orthorhombic Ba$_3$Dy$_2$Ag$_2$O$_5$Te$_2$ (Cmcm, No. 63) / r²SCAN+rVV10 / volume 20.9 Å³ per atom
tetragonal K$_2$MgH$_4$ (I4/mmm, No. 139) / hybrid DFT (HSE06) / volume 15.7 Å³ per atom [experiment: volume 15.82 Å³/atom (diffraction)]
cubic Ga$_4$SbSi$_3$P$_3$N$_{12}$ (P$\bar{4}$3n, No. 218) / DFT (r2SCAN) / volume 12.6 Å³ per atom
Cs4SeCl2 (Cmmm) / r²SCAN+rVV10 / volume 48.3 Å³ per atom
monoclinic zinc molybdenum oxide (ZnMoO$_4$) (C2/m, No. 12) / DFT (r2SCAN) / volume 12.6 Å³ per atom [experiment: ZnMoO4 (P-1): volume 14.27 Å³/atom (diffraction)]
rhombohedral NiMnO$_2$ (R$\bar{3}$m, No. 166) / r²SCAN+U / volume 10.0 Å³ per atom
trigonal ScTi$_2$N$_3$ (P$\bar{3}$m1, No. 164) / DFT (r2SCAN) / volume 10.0 Å³ per atom
orthorhombic Ac$_2$AgSbSe$_5$ (Pnma, No. 62) / r²SCAN+rVV10 / volume 27.4 Å³ per atom
tetragonal Ba$_4$PdSb$_2$ (I$\bar{4}$2d, No. 122) / DFT (r2SCAN) / volume 39.5 Å³ per atom
tetragonal Mg$_5$Al$_{16}$O$_3$ (I4/mmm, No. 139) / DFT-PBEsol / volume 15.2 Å³ per atom
tetragonal Ga$_2$Ge$_2$As (I4$_1$/amd, No. 141) / DFT (r2SCAN) / volume 22.9 Å³ per atom
rhombohedral In$_3$Al$_2$BiSb$_4$ (R3m, No. 160) / r²SCAN+rVV10 / volume 32.9 Å³ per atom
hexagonal SrAgP (P6$_3$/mmc, No. 194) / r²SCAN+rVV10 / volume 22.9 Å³ per atom [experiment: volume 23.09 Å³/atom (diffraction)]
monoclinic zinc metatitanate (ZnTiO$_3$) (C2/m, No. 12) / DFT (r2SCAN) / volume 11.1 Å³ per atom
Sc2CSb (R-3m) / DFT (r2SCAN) / volume 18.1 Å³ per atom
orthorhombic Mn$_2$Fe$_3$Ga$_3$ (Cmmm, No. 65) / DFT (r2SCAN) / volume 12.9 Å³ per atom
rhombohedral NaC$_4$ (R$\bar{3}$m, No. 166) / r²SCAN+rVV10 / volume 16.1 Å³ per atom
cubic Fe$_3$Pd (Pm$\bar{3}$n, No. 223) / DFT (r2SCAN) / volume 13.1 Å³ per atom [experiment: Fe3Pd (Pm-3m): volume 13.91 Å³/atom (diffraction)]
tetragonal KUS$_3$ (I4/mcm, No. 140) / DFT (r2SCAN) / volume 27.2 Å³ per atom
rhombohedral Sc$_2$MgB$_2$O$_2$ (R$\bar{3}$m, No. 166) / DFT (r2SCAN) / volume 10.2 Å³ per atom
tetragonal Sr$_4$Al$_6$WO$_{16}$ (I$\bar{4}$, No. 82) / DFT (r2SCAN) / volume 15.8 Å³ per atom [experiment: Sr4Al6WO16 (I-43m): volume 15.48 Å³/atom (diffraction)]
rhombohedral Mn$_4$AlSi$_3$ (R3, No. 146) / DFT (r2SCAN) / volume 12.3 Å³ per atom
orthorhombic tungsten silicide (WSi$_2$) (Fddd, No. 70) / DFT (r2SCAN) / volume 13.4 Å³ per atom [experiment: WSi2 (I4/mmm): volume 13.48 Å³/atom (diffraction)]
hexagonal BaAu$_5$ (P6/mmm, No. 191) / DFT (r2SCAN) / volume 22.3 Å³ per atom [experiment: volume 21.23 Å³/atom (diffraction)]
tetragonal Ba$_3$HfNb$_4$O$_{15}$ (P4bm, No. 100) / DFT (r2SCAN) / volume 14.1 Å³ per atom
trigonal CdSiTe$_3$ (P$\bar{3}$1m, No. 162) / r²SCAN+D3 / volume 29.5 Å³ per atom
hexagonal HgIn$_2$Se$_2$ (P$\bar{6}$m2, No. 187) / r²SCAN+rVV10 / volume 30.8 Å³ per atom
BiSbPo (P3m1) / r²SCAN+rVV10 / volume 34.5 Å³ per atom
ScTe (P63/mmc) / r²SCAN+rVV10 / volume 25.1 Å³ per atom [experiment: volume 24.71 Å³/atom (293 K, diffraction)]
Mg2HgCdS4 (I-42m) / hybrid DFT (HSE06) / volume 24.1 Å³ per atom
rhombohedral scandium(III) bromide (ScBr$_3$) (R$\bar{3}$c, No. 167) / DFT (r2SCAN) / volume 29.2 Å³ per atom
triclinic Cu$_5$AgAl$_6$Si$_{11}$P$_{20}$Se$_4$ (P1, No. 1) / hybrid DFT (HSE06) / volume 19.3 Å³ per atom